First-principles data

Q: What does evGW@r²SCAN give for tetragonal BaZrO3 (I4/mcm) ([100], [001] shear strain component = +4.5%)?
A: The strong-absorption edge at α = 10 × 10⁴ cm⁻¹ is 6.010 eV, the optical reflectivity at a wavelength of 589 nm is 12.39 %, the real part of the complex refractive index at 589 nm is 2.087, the 589 nm extinction coefficient is 0.000, the real part of the complex refractive index at 193 nm is 2.736 and the 193 nm extinction coefficient is 0.336.

Q: What does r2SCAN give for monoclinic SrCd2Cl6 (C2/m)?
A: The volume per atom is 29 Å³ per atom.

Q: What does r2SCAN give for tetragonal MnCoNi2Al4 (P4/mmm)?
A: The near-Fermi-level density of states (DOS, window half-width ≈ 0.2 eV) is 0.519 states/eV per atom.

Task: estimate the PBEsol result for tetragonal CeSi2 (I41/amd) (lattice fixed to that of PuSi2).
Answer: near-Fermi-level density of states (DOS, window half-width ≈ 0.2 eV) 1.444 states/eV per atom

Task: estimate the mBEEF result for hexagonal Y2TiAu6 (P6/mmm).
Answer: magnetization M 0.2 μB/atom

Q: What does HSE06 give for orthorhombic MnFe4Pt3Pd4 (Pmmm) (remark: not the ground state)?
A: The calculated energy gap is 0.0 eV.

Q: What does LDA give for orthorhombic CrB2 (Cmmm) (AFM ↑↓↑↓)?
A: The magnetization M is 0.0 μB/atom.

Task: estimate the r2SCAN result for orthorhombic AuPd3 (Cmmm) (P = 6 GPa).
Answer: volume per atom 15 Å³ per atom

Task: estimate the LDA result for SiF4 (I-43m).
Answer: calculated smallest valence-to-conduction band gap at the same k-point 9.327 eV

Q: What does r2SCAN give for Ta8Co2AlGa (P422) (-3% biaxial strain in the (001) plane, other dimensions held)?
A: The ⟨dNN⟩ is 2.517 Å, the shortest bond length from Ga to its first coordination sphere is 2.504 Å and the d_max from Ga to its first coordination shell is 2.681 Å.

Q: What does HISS give for Fe4Pt3Mn (Pmmm)?
A: The near-Fermi-level density of states (DOS, window half-width ≈ 0.2 eV) is 0.332 states/eV per atom, the spin polarization ratio near the Fermi energy is -49.79 % and the largest on-site spin moment is 4.254 μ_B.

Task: estimate the r2SCAN result for orthorhombic Sb4S2SeTe3 (Imm2).
Answer: calculated energy gap 0.0 eV

Q: What does HSE06+D3(BJ) give for C10H12N2O8S2 (P-1)?
A: The volume per atom is 10 Å³ per atom.
Experiment gives it a volume of 10.53 Å³/atom (diffraction).

Task: estimate the PBEsol result for Sc4PdPt2Ga (R-3m).
Answer: B0 127 GPa

Q: What does HSE06 give for Mn2Ga2Se5 (P-3m1) (remark: not the ground state)?
A: The largest on-site spin moment is 4.604 μ_B.

Task: estimate the MACE-MPA-0 (machine-learned potential) result for Cu2BiInSe4 (I-42m).
Answer: lowest zone-center optical phonon frequency (negative if imaginary) 26.11 cm⁻¹

Q: What does rVV10 give for orthorhombic C2P2Te3 (Pnma) (remark: doubtful: the gap is so narrow that the bands may be inverted)?
A: The reciprocal of the direction-averaged inverse hole effective mass is 0.838 m_e.

Task: estimate the SevenNet-l3i5 (machine-learned potential) result for orthorhombic Sc2MnCuSn4 (Amm2).
Answer: E_form -0.3 eV per atom

Task: estimate the HSE06 result for Pd3Au2Sn3 (R-3m).
Answer: elastic tensor component C44 35.12 GPa, Poisson's ratio (Hill) 0.409, isotropic aggregate VP 3.388 km/s, transverse sound velocity vt of the polycrystalline aggregate 1.332 km/s and θD from the mean sound velocity 169.6 K

Q: What does HSEsol give for tetragonal Pt9AuSn2 (P4/mmm) (+3% equibiaxial strain in (001))?
A: The near-Fermi-level density of states (DOS, window half-width ≈ 0.4 eV) is 0.626 states/eV per atom and the average in-plane stress (σxx + σyy)/2 (tensile > 0) is 3.824 GPa.

Task: estimate the PET-OMat-S (machine-learned potential) result for tetragonal HfMn2Ni9 (P4/mmm) (+1.5% [100] uniaxial strain).
Answer: volume per atom 12 Å³ per atom

Q: What does vdW-DF-cx give for TaCu6Al5 (Cmmm) (+2.4% biaxial strain in the (001) plane, other dimensions held)?
A: The near-Fermi-level density of states (DOS, window half-width ≈ 0.4 eV) is 0.405 states/eV per atom.

Q: What does MS0 give for LaYSbAs (R3m)?
A: The E_form is -1.5 eV per atom.

Task: estimate the PBEsol result for Fe6CSi2 (P-62m) (spins ferromagnetic) (remark: without LO-TO splitting).
Answer: highest Γ-point phonon frequency 555 cm⁻¹